DFT results

PBE+U run on Hf₂FeNaF₁₁ (#12) finished: largest atomic spin magnetic moment = 3.800 Bohr magnetons
PBE run on RbO (Immm) finished: conduction-band effective mass = 0.69 m₀
MACE-MPA-0+D3(BJ) (machine-learned potential) run on NbTaNa₂O₆ (#123) finished: arithmetic mean of the Voigt and Reuss shear moduli = 100.9 GPa, Young's modulus (Voigt–Reuss–Hill average) = 256.9 GPa, elastic stiffness coefficient c11 = 410.3 GPa, elastic stiffness coefficient c12 = 76.96 GPa, elastic stiffness coefficient c13 = 76.13 GPa, elastic stiffness coefficient c33 = 413.8 GPa
PBE+D3(BJ) run on beta-GaS (#194), +3% equibiaxial strain in (0001) finished: lowest zone-center optical phonon frequency (negative if imaginary) = 28.58 cm-1
PBE run on hcp W (remark: doubtful) finished: mean magnitude of the group velocity on the Fermi surface = 5.312 10⁵ m/s
LDA run on Ge₃Si₅ (#38), under uniaxial strain of -0.8% in the [010] direction finished: calculated minimum vertical band gap = 0.426 eV
GFN1-xTB (tight binding) run on Ti₃LiS₆ (#164) (remark: doubtful: it relaxed to a cell whose proportions differ from the given one's by over 8%) finished: average DOS within approximately ±0.2 eV of the Fermi level = 1.155 states/eV per atom, arithmetic mean of the Voigt and Reuss shear moduli = 18.54 GPa, Young's modulus (Voigt–Reuss–Hill average) = 49.26 GPa, elastic stiffness coefficient c11 = 111.6 GPa, elastic stiffness coefficient c12 = 18.23 GPa, elastic stiffness coefficient c13 = 22.58 GPa
PBEsol run on MoSeTe (P-6m2), +2.25% biaxial strain in the (0001) plane, other dimensions held (remark: doubtful: the gap is so narrow that the bands may be inverted) finished: reciprocal of the direction-averaged inverse hole effective mass = 0.854 m₀
PBEsol run on Ga₂InScO₆ (#146), +0.75% equibiaxial strain in (0001) finished: conduction-band effective mass = 0.28 m₀
PBEsol run on TiHfN₂ (#123) finished: average volume per atom = 10 Å^3/atom
PBE run on eta2-CuAl (#12), -2.4% equibiaxial strain in (100) finished: unit-cell parameter a = 12.13 angstrom, cell parameter along the b axis = 4.003 angstrom, c-axis lattice parameter = 6.760 angstrom, volumetric mass density = 5.498 g/cm3, mean distance to the closest neighbouring atom = 2.453 angstrom, minimum first-shell coordination distance d_min of Al = 2.420 angstrom; vs experimental value: unstrained CuAl (η, C2/m): density = 5.31 g/cm³
PBE run on GaInY₂S₆ (#187) (remark: doubtful: it includes the strain energy of another functional's geometry) finished: enthalpy of formation = -1.3 eV per atom
HSEsol run on ScBi2FeO6 (R3), -1.5% uniaxial strain along [0001] (remark: not the ground state) finished: calculated energy gap = 3.4 eV
PBEsol run on SrAl2HfO6 (I-42m) finished: reciprocal of the direction-averaged inverse hole effective mass = 0.973 m₀
PET-MAD-S 1.6 (machine-learned potential) run on CaBe2Ge2-type Pt₂SrAs₂, under uniaxial strain of -1.5% in the [100] direction finished: average volume per atom = 20 Å^3/atom
GFN1-xTB (tight binding) run on Ga₅InN₆ (#146), +0.8% equibiaxial strain in (112̄0) finished: average volume per atom = 14 Å^3/atom
LDA run on Ga₂In₃P₅ (#119), under uniaxial strain of -1.2% in the [100] direction finished: average volume per atom = 23 Å^3/atom
PBEsol run on GeSi₉ (#82) finished: average volume per atom = 20 Å^3/atom
PBEsol run on Al₃Ga₂InP₆ (#8) finished: reciprocal of the direction-averaged inverse hole effective mass = 0.280 m₀
PET-MAD-S 1.6 (machine-learned potential) run on RuO₂ (#136), +1.2% equibiaxial strain in (001) finished: average volume per atom = 11 Å^3/atom; vs experimental value: unstrained RuO2 (P42/mnm): volume = 10.46 Å³/atom (diffraction)
SevenNet-l3i5 (machine-learned potential) run on Ni₂FeO₃ (#164) (remark: not the ground state; without LO-TO splitting) finished: top zone-centre optical mode = 538 cm-1
LDA run on MnIr (#65) (remark: not the ground state) finished: calculated energy gap = 0.0 eV
PBEsol run on SiC (#194) finished: average volume per atom = 8 Å^3/atom; vs experimental value: SiC (R3m): volume = 10.35 Å³/atom (diffraction)
TASK run on Ge5Si3 (P3m1), +2.4% biaxial strain in the (0001) plane finished: calculated energy gap = 0.7 eV